With DFT (LDA), we obtain for scandium bismuth sulfide (ScBiS$_3$) (R3c) a calculated band gap of 1.48 eV.
With DFT-HSE06, we obtain for Co3Pt2Fe3 (R-3m) a calculated band gap of 0.00 eV.
With PBEsol+D3(BJ), we obtain for cubic perovskite rubidium calcium hydride (+1.6% (001) biaxial strain) a calculated band gap of 3.02 eV.
Calculations on FePt$_6$Cd intermetallic (P4/mmm) with r2SCAN+SOC yield a calculated band gap of 0.00 eV.
With DFT-HSE06, we obtain for Au2Pb (Fd-3m) (-1.5% biaxial strain in the (001) plane, other dimensions held) a calculated band gap of 0.00 eV. In the lab, unstrained Au2Pb (Fd-3m) shows a band gap of 0 eV (a metal, no gap).
With optPBE-vdW, we obtain for cerium iridium rhodium boride (Ce$_2$IrRh$_5$B$_2$) (I4/mmm) a calculated band gap of 0.00 eV.
Calculations on barium zinc oxide (Ba$_2$ZnO$_3$) (Immm) (+2% strain along [100], no Poisson relaxation) with DSH yield a calculated band gap of 3.21 eV.
Calculations on tantalum oxide (Ta$_6$O) (C2/m) (at 9 GPa) with DFT-HSE06 yield a calculated band gap of 0.00 eV.
Calculations on titanium tin sulfide (TiSn$_3$S$_8$) (R$\bar{3}$m) (-1% (11$\bar{2}$0) biaxial strain) with PBEsol0 yield a calculated band gap of 1.99 eV.
With DFT (LDA), we obtain for LaInAl2O6 (R32) a calculated band gap of 1.98 eV.
Calculations on C$_4$H$_4$N$_6$S$_2$ (C2/c) with HSE06+D3(BJ) yield a calculated band gap of 4.76 eV.
With WC, we obtain for titanium chromium antimonide (Ti$_6$CrSb$_2$) (Amm2) (+2% strain applied along the [001] axis) a calculated band gap of 0.00 eV.
Calculations on ordered BiIn$_{0.5}$Ga$_{0.5}$CO (P3m1) with WC yield a calculated band gap of 0.59 eV.
With DFT-r2SCAN, we obtain for Tl2Ga2S3Te (Pm) a calculated band gap of 0.35 eV.
With HSEsol, we obtain for WS2 (P-6m2) (at 4.5 GPa) a calculated band gap of 1.61 eV. When WS2 (P-6m2) is measured, the optical gap is 2.0 eV (film, 1 layer, photoluminescence).
With r2SCANh, we obtain for 4H-germanium a calculated band gap of 0.71 eV.
With rVV10, we obtain for carbon dioxide (CO$_2$) (Pbcn) ((100) plane strained biaxially by -2.25%, remaining dimensions unchanged) a calculated band gap of 6.29 eV.
With rVV10, we obtain for GeBi2Te4 (R-3m) (+2% biaxial strain in the (10-10) plane) a calculated band gap of 0.56 eV. In experiments on unstrained GeBi2Te4 (R-3m), the band gap is 0.2 eV (0 K).
With DFT-PBEsol, we obtain for disilver carbonate (Ag$_2$CO$_3$) (P2$_1$/m) (+1% strain applied along the [001] axis) (remark: doubtful: it relaxed to a cell whose proportions differ from the given one's by over 8%) a calculated band gap of 0.47 eV. As measured, unstrained Ag2CO3 (monoclinic, P21/m) has a band gap of 2.5 eV.
With HSEsol+SOC, we obtain for Na$_3$ClBr$_2$ (P$\bar{3}$m1) a calculated band gap of 5.20 eV.
Calculations on MnAl6Ge2 (P-62m) with DFT-HSE06 yield a calculated band gap of 0.00 eV.
With DFT-HSE06, we obtain for HgBaAsF (P4/nmm) (fixed BaCdAsF cell) a calculated band gap of 0.28 eV.
Calculations on SrBa$_2$In$_3$AsSb$_2$ (Amm2) with DFT-r2SCAN yield a calculated band gap of 0.00 eV.
Calculations on zirconium platinum arsenide (Zr$_3$Pt$_4$As$_4$) (I$\bar{4}$2m) (fixed Zr$_3$Pt$_4$Sb$_4$ cell) with DFT-PBEsol (remark: doubtful: the gap is so narrow that the bands may be crossed or inverted) yield a calculated band gap of 0.13 eV.
With BEEF-vdW, we obtain for TiFe$_2$Sn intermetallic (P4/mmm) (fixed TiFe$_2$Al cell) a calculated band gap of 0.00 eV.
With B3LYP, we obtain for InAl$_3$As$_3$Bi (Amm2) a calculated band gap of 1.21 eV.
Calculations on In5SbAs4 (I4/mmm) (at 2 GPa) with DFT-PBEsol yield a calculated band gap of 0.00 eV.
With M11, we obtain for Ga$_3$AgAsPSe$_2$ (P2) (atomic ordering with P2 symmetry) a calculated band gap of 5.59 eV.
With PBEsol0, we obtain for zinc-blende Si$_{0.5}$Ge$_{0.5}$ (-2.4% strain applied along the [001] axis) a calculated band gap of 1.29 eV. In the lab, Si0.5Ge0.5 (alloy, amorphous) shows an optical gap of 1.43 eV (film, hydrogenated a-Si,Ge:H, about 50 at.% Ge, magnetron sputtered, Tauc plot).
Calculations on Ti3V2N4 (C2/m) (at 4 GPa) with DFT-HSE06 yield a calculated band gap of 0.00 eV.
Calculations on TaNb2WS8 (Imm2) (on the lattice of TaNb2WSe8) with rev-vdW-DF2 yield a calculated band gap of 0.00 eV.
With HSE06+D3(BJ), we obtain for ZrMo2S8 (P-3m1) a calculated band gap of 1.04 eV.